First-principles data

Task: estimate the PBEsol result for HgTlAlSeTe$_3$ (P1).
Answer: computed E$_g$ 0.2 eV

Task: estimate the HSE06 result for ordered Ge$_{0.125}$Si$_{0.875}$ (Cm) (in the unit cell of SnSi$_7$).
Answer: computed E$_g$ 1.2 eV

Q: What does DD-r²SCANH give for LuHfTaO$_6$ (P4$_2$nm)?
A: The computed E$_g$ is 5.9 eV.

Task: estimate the HSE06 result for beta-Sn (I4$_1$/amd) (-1% strain applied along the [001] axis).
Answer: computed E$_g$ 0.0 eV
Measurements on unstrained Sn (I41/amd) find a band gap of 0 eV (a metal, no gap).

Q: What does HSE06 give for CaLaCoCu (Amm2)?
A: The computed E$_g$ is 0.0 eV.

Task: estimate the WC result for Be2Si2P3As (C2).
Answer: computed E$_g$ 0.9 eV

Task: estimate the LDA result for ZrAgGa2 (P4/mmm) (at 1.5 GPa).
Answer: computed E$_g$ 0.0 eV

Task: estimate the PBE0-1/3 result for MgInAlTe$_4$ (I$\bar{4}$) (+1% strain applied along the [100] axis).
Answer: computed E$_g$ 3.4 eV

Task: estimate the evGW@r²SCAN result for Sr$_5$MgS$_6$ (C2/m).
Answer: computed E$_g$ 4.5 eV

Task: estimate the SG4 result for Si6C3Sn2Ge (Fmm2).
Answer: computed E$_g$ 0.0 eV

Q: What does r2SCAN give for Ca6GeO8 (Fm-3m)?
A: The computed E$_g$ is 3.2 eV.

Task: estimate the HSE06 result for CaCrMnP$_2$ (I$\bar{4}$m2) (-1.5% isotropic strain within the (100) plane).
Answer: computed E$_g$ 0.0 eV

Q: What does LDA give for MgZnSe2 (R-3m) (-2.4% biaxial strain in the (10-10) plane)?
A: The computed E$_g$ is 0.3 eV.

Task: estimate the LDA result for Ga$_2$S$_3$ (R$\bar{3}$c).
Answer: computed E$_g$ 0.5 eV
When Ga2S3 (Cc) is measured, the band gap is 3.2 eV.

Task: estimate the HISS result for Ga$_2$AlPSb$_2$ (P3m1) (remark: doubtful).
Answer: computed E$_g$ 0.4 eV

Q: What does r²SCANh+SOC give for lonsdaleite Ge?
A: The computed E$_g$ is 0.4 eV.

Q: What does B3LYP give for CaMgSe$_2$ (P4/mmm)?
A: The computed E$_g$ is 2.5 eV.

Q: What does LDA give for NbVAu$_2$ (P4/mmm) ((110)-plane biaxial strain: +1.5%, cell clamped out of plane)?
A: The computed E$_g$ is 0.0 eV.

Q: What does LDA give for monoclinic HfZrTiS6 (Cm, monoclinic) (-2.4% uniaxial strain along [010])?
A: The computed E$_g$ is 0.2 eV.

Q: What does HISS+SOC give for ordered PbS$_{0.8}$Se$_{0.2}$ (R$\bar{3}$m)?
A: The computed E$_g$ is 0.4 eV.

Q: What does HISS give for HfNbRuZn (I4/mmm) (+2.25% shear strain between [001] and [110])?
A: The computed E$_g$ is 0.0 eV.

Task: estimate the PBE0 result for ZnCdN$_4$F$_4$ (C2/m).
Answer: computed E$_g$ 7.4 eV

Task: estimate the PBEsol result for RbHSe (P21/m).
Answer: computed E$_g$ 2.5 eV

Q: What does LDA give for Sn3Ge8C (P3m1)?
A: The computed E$_g$ is 0.0 eV.